Calculated properties

When InGa6As6Sb in R3m is calculated with SOGGA, the theoretical band-gap energy is 0.00 eV. We ran DFT-r2SCAN on ordered Sc<sub>4.5</sub>Al<sub>1.5</sub>N in P-3m1 (+3% biaxial strain parallel to (0001), zero out-of-plane strain) and found that its theoretical band-gap energy is 0.00 eV. When BFeY in P4/nmm is calculated with MS1, the theoretical band-gap energy is 0.00 eV. When FeMn2Si2 in Immm is calculated with DFT-HSE06 (remark: doubtful: it relaxed to a cell whose proportions differ from the given one's by over 8%), the theoretical band-gap energy is 0.00 eV. We ran DD-r²SCANH on Na5CuO2Te in P4/mmm (+3.6% shear strain between [100] and [001]) and found that its theoretical band-gap energy is 3.66 eV. In the lab, unstrained PtS (P42/mmc) shows a band gap of 0.64 eV (thermal gap). We ran DFT-r2SCAN on cooperite (platinous sulfide) ((001)-plane biaxial strain: +0.75%) and found that its theoretical band-gap energy is 0.71 eV. As measured, MnAlGe (P4/nmm) has a band gap of 0 eV (metallic, no gap). We ran DFT-r2SCAN on MnAlGe in Pmmn (spins up-down-up-down) and found that its theoretical band-gap energy is 0.00 eV. When ordered Ba<sub>0.75</sub>Ca<sub>0.25</sub>S in Pm-3m is calculated with DFT-HSE06, the theoretical band-gap energy is 3.20 eV.